DFT results

| formula | space group | system | theory | remark | result | measured |
|---|---|---|---|---|---|---|
| ScNi₂ | Fd3̄m, #227 | - | r²SCAN | without LO-TO splitting | highest zone-center phonon 330 cm-1 | - |
| Co3N | P6322 | spins ferromagnetic | GGA-PBEsol | - | density of states within about 0.2 eV of the Fermi level 1.203 states/eV per atom; spin polarisation near the Fermi level -43.88 %; largest spin moment on one atom 0.849 μB | - |
| NiPb4 | P3121 | - | BEEF-vdW | - | theoretical band gap 0.00 eV | - |
| Zn4NiAuGa2 | P4/mmm | on the lattice of Zn4NiCuGa2 | DFT-LDA | - | density of states within about 0.2 eV of the Fermi level 0.346 states/eV per atom | - |
| MnPt₃Ni₁₂ | P4/mmm, #123 | - | PET-OMat-S (machine-learned potential) | without LO-TO splitting | highest zone-center phonon 271 cm-1 | - |
| ZnCN₂ (zinc cyanamide) | R3̄m, #166 | -1% uniaxial strain along [1-100] | rev-vdW-DF2 | - | volume 10.7 Å³/atom | unstrained ZnCN2 (I-42d): volume = 13.16 Å³/atom (293 K, diffraction) |
| Hf₂MnPt₉ | P4/mmm, #123 | - | SevenNet-l3i5 (machine-learned potential) | - | elastic constant C44 78.90 GPa; Poisson's ratio (Hill average) 0.350; longitudinal speed of sound in a polycrystal 4.072 km/s; transverse speed of sound in a polycrystal 1.958 km/s; elastic Debye temperature 258.9 K | - |
| BaLaRu2O6 | P4/mmm | - | PET-OMat-S (machine-learned potential) | - | shear modulus (Hill average) 59.31 GPa; Young's modulus (Hill average) 158.7 GPa; elastic constant C11 255.1 GPa; elastic constant C12 123.7 GPa; elastic constant C13 112.5 GPa; elastic constant C33 258.0 GPa | - |
| ordered Hg₀.₇₅Mg₀.₂₅S | Amm2, #38 | - | GGA-PBEsol | - | formation energy -0.48 eV/atom | - |
| TiSiO₄ (titanium orthosilicate) | I4₁/a, #88 | - | r²SCAN | - | volume 8.9 Å³/atom | - |
| InCuSe | R3̄m, #166 | - | MACE-MPA-0 (machine-learned potential) | - | formation energy 0.03 eV/atom | - |
| SrSnN₂O₈ | C2/m, #12 | - | SevenNet-l3i5 (machine-learned potential) | without LO-TO splitting | highest zone-center phonon 1167 cm-1 | - |
| ScAl₂B₅N₈ | P3m1, #156 | - | rVV10 | - | density of states within about 0.4 eV of the Fermi level 0.110 states/eV per atom | - |
| Cr3Co | Pm-3n | - | PBEsol+SOC | - | density of states within about 0.2 eV of the Fermi level 1.454 states/eV per atom; largest spin moment on one atom 0.677 μB; largest orbital moment on one atom, in size 0.035 μB | - |
| PbSn₂ZnTe₄ | Pmm2, #25 | at 1.5 GPa | GGA-PBEsol | - | volume 28.8 Å³/atom | - |
| CO₂ (carbon dioxide) | Cmce, #64 | at 2 GPa | PBE0 | - | theoretical band gap 9.38 eV | - |
| KNiRhCl6 | P-31c | - | PET-OMat-S (machine-learned potential) | - | shear modulus (Hill average) 10.63 GPa; Young's modulus (Hill average) 27.38 GPa; highest zone-centre vibration of the computed cell 314.0 cm⁻¹; energy relative to the P312 order 0.009 meV/atom; Poisson's ratio (Hill average) 0.288; longitudinal speed of sound in a polycrystal 3.507 km/s | - |
| YAl | Cmcm | - | GGA-PBEsol | - | density of states within about 0.2 eV of the Fermi level 1.180 states/eV per atom; mean Fermi velocity 2.694 10⁵ m/s; shear modulus (Hill average) 36.76 GPa; Young's modulus (Hill average) 92.02 GPa; Poisson's ratio (Hill average) 0.252; longitudinal speed of sound in a polycrystal 5.235 km/s | - |
| tetragonal calcium titanate | - | -1.5% uniaxial strain along [110] | r2SCAN+D3(BJ) | - | volume 11.0 Å³/atom | unstrained CaTiO3 (I4/mcm): volume = 11.76 Å³/atom (298 K, diffraction) |
| Pb₂Y₂ZnW₂O₁₂ | R3̄, #148 | - | TASK | - | theoretical smallest direct gap 3.488 eV | - |
| orthorhombic magnesium silicon nitride | Pna2₁, #33 | -0.8% uniaxial strain along [001] | GGA-PBEsol | - | hole mass (harmonic mean over directions) 1.387 m_e; energy relative to the unstrained cell 0.612 meV/atom; uniaxial stress, positive in tension -2.164 GPa | - |
| V₈O₁₅ | P1̄, #2 | - | GGA-PBEsol | - | density of states within about 0.4 eV of the Fermi level 0.539 states/eV per atom; spin polarisation near the Fermi level 72.47 %; largest spin moment on one atom 1.092 μB | - |
| CdZn₄Se₃Te₂ | Cm, #8 | +0.8% biaxial strain in the (001) plane | GGA-PBEsol | - | theoretical smallest direct gap 0.707 eV | - |
| Ba₂CaSe₃ | P3̄m1, #164 | - | GGA-PBEsol | - | elastic constant C13 31.87 GPa; elastic constant C33 69.69 GPa; elastic constant C44 33.98 GPa; Poisson's ratio (Hill average) 0.260; longitudinal speed of sound in a polycrystal 3.983 km/s; transverse speed of sound in a polycrystal 2.267 km/s | - |
| HfSiO₄ (hafnium silicate) | F4̄3m, #216 | - | MACE-MPA-0 (machine-learned potential) | - | volume 23.4 Å³/atom | HfSiO4 (I41/amd): volume = 10.73 Å³/atom (diffraction) |
| ZrFePt₄ | F4̄3m, #216 | - | LAK | - | density of states within about 0.2 eV of the Fermi level 0.932 states/eV per atom; spin polarisation near the Fermi level -64.74 %; largest spin moment on one atom 3.442 μB | - |
| Nb₃GeO₆ | P6₃22, #182 | - | MACE-MPA-0 (machine-learned potential) | without LO-TO splitting | highest zone-center phonon 594 cm-1 | - |
| CdRuNi2C | P4/mmm | - | r²SCAN | - | density of states within about 0.2 eV of the Fermi level 0.368 states/eV per atom | - |
| ZrHfCrC | P6̄m2, #187 | on the lattice of ZrWCrC | GGA-PBEsol | - | magnetic moment 0.00 μB/atom | - |
| CaCrCoC₂ | I4̄m2, #119 | spins 120° spiral | rVV10 | doubtful | largest spin moment on one atom 0.170 μB | - |
| AlWTiHf₂N₅ | Imm2, #44 | -2% uniaxial strain along [010] | HLE17 | - | density of states within about 0.2 eV of the Fermi level 0.435 states/eV per atom | - |
| Mn₃AsCl₂Br | Pm, #6 | on the lattice of Cd3AsCl2Br | GGA-PBEsol | - | largest spin moment on one atom 4.423 μB | - |